Computed values

| Compound | Space group | Case | Method | Remark | Result | experiment |
|---|---|---|---|---|---|---|
| Zr2VB6 | R-3m, No. 166 | - | DFT (PBEsol) | - | longitudinal speed of sound in a polycrystal 9.751 km/s; transverse speed of sound in a polycrystal 6.206 km/s; elastic Debye temperature 964.0 K | - |
| zinc-blende InP | F-43m, No. 216 | under 3 GPa | GW (G0W0 from LDA) | - | theoretical smallest direct gap 1.491 eV | InP (F-43m) at ambient pressure: band gap 1.35 eV (300 K) |
| In2AlN3 | P3m1 | - | DFT (PBEsol) | - | bulk modulus 152 GPa | - |
| TiMoN | I41md, No. 109 | - | DFT (r2SCAN) | without LO-TO splitting | highest zone-center phonon 615 cm⁻¹ | - |
| zinc-blende GaAs | F-43m, No. 216 | under 2 GPa | DFT (PBE) | - | theoretical band gap 0.4 eV | GaAs (zincblende, F-43m) at ambient pressure: band gap 1.42 eV (300 K, spectroscopic ellipsometry) |
| ordered Mg0.5Zn0.5O | P-4m2, No. 115 | ε_biax = -2% in the (100) plane | DFT (PBE) | - | volume 12 Å³ per atom | - |
| Nb2CSi | P-6m2, No. 187 | - | DFT (PBEsol) | - | volume 14 Å³ per atom | - |
| alpha-LiAlO2 | - | strained +1.12% in shear between [0001] and [1-100] | rigid-ion Morse (force field) | - | energy relative to the unstrained cell 0.243 meV/atom; shear stress 0.882 GPa | - |
| Sr2AsBr | R-3m, No. 166 | - | DFT (PBEsol) | - | bulk modulus 30 GPa | - |
| AgAl | I41/amd, No. 141 | - | DFT (r2SCAN) | - | density of states within about 0.2 eV of the Fermi level 0.339 states/eV per atom; mean Fermi velocity 10.34 10⁵ m/s | - |
| Li2AuIn | F-43m, No. 216 | - | PET-OMAD-S (machine-learned potential) | - | volume 17 Å³ per atom | volume 16.90 Å³/atom (diffraction) |
| L12 LaPd3 | - | -3.6% biaxial strain parallel to (001), zero out-of-plane strain | DFT (PBE) | - | theoretical band gap 0.0 eV | unstrained LaPd3 (Pm-3m): band gap 0 eV (a metal, no gap) |
| rock-salt HfC | - | uniaxial strain ε = +3% along [001] | PET-OMAD-S (machine-learned potential) | - | volume 13 Å³ per atom | - |
| sinoite (Si2N2O) | - | uniaxial strain ε = +1% along [010] | DFT (PBEsol) | - | lattice constant a 8.909 Å; lattice constant b 5.576 Å; lattice constant c 4.864 Å; density 2.754 g/cm³; mean distance to the nearest neighbour 1.671 Å; shortest distance from Si to its first shell of neighbours 1.633 Å | Si2N2O (Cmc21): a = 8.843, b = 5.473, c = 4.835 Å (on the paper's own axes); unstrained Si2N2O (Cmc21): density 2.8 g/cm³ (theoretical (fully dense) density) |
| NiAl3 | P-6m2, No. 187 | - | revPBE | doubtful: it includes the strain energy of another functional's geometry | formation energy -0.2 eV per atom | NiAl3 (ε, Pnma): formation enthalpy -150.7 kJ/mol |
| Nb7Au | Im-3m | - | PET-OMAD-S (machine-learned potential) | - | volume 17 Å³ per atom | - |
| BeH2 | P3121, No. 152 | - | PET-OMAD-S (machine-learned potential) | - | volume 7 Å³ per atom | BeH2 (Ibam): volume 8.09 Å³/atom (diffraction) |
| rock-salt ScP | Fm-3m | - | DFT (PBEsol) | - | formation energy -1.5 eV per atom | formation enthalpy -1.78 eV/atom (298 K, Knudsen effusion at 1767-2209 K) |
| Zn4Se3O | P-43m, No. 215 | - | PET-OMAD-S (machine-learned potential) | - | volume 19 Å³ per atom | - |
| Ta2RuCu | I4/mmm, No. 139 | - | BLYP | - | formation energy -0.1 eV per atom | - |
| YMg | R-3m, No. 166 | - | DFT (LDA) | - | volume 25 Å³ per atom | YMg (Pm-3m): volume 27.65 Å³/atom (diffraction) |
| ordered Ge0.375Si0.625 | P-4m2, No. 115 | - | PET-OMAD-S (machine-learned potential) | - | shear modulus (Hill average) 47.40 GPa; Young's modulus (Hill average) 118.7 GPa; elastic constant C11 150.2 GPa; elastic constant C12 32.15 GPa; elastic constant C13 56.94 GPa; elastic constant C33 124.7 GPa | - |
| B2 RuAl | Pm-3m | - | PET-OMAD-S (machine-learned potential) | - | shear modulus (Hill average) 98.94 GPa; Young's modulus (Hill average) 255.6 GPa; elastic constant C11 299.7 GPa; elastic constant C12 157.2 GPa; elastic constant C44 123.2 GPa; Poisson's ratio (Hill average) 0.292 | shear modulus 106 GPa (polycrystal, experimental column of Table 8), Young's modulus 271 GPa (polycrystal, experimental column of Table 8), Poisson's ratio 0.28 (polycrystal, experimental column of Table 8) |
| NaCl-type SrS | - | - | DFT (PBEsol) | - | volume 27 Å³ per atom | volume 27.14 Å³/atom (diffraction) |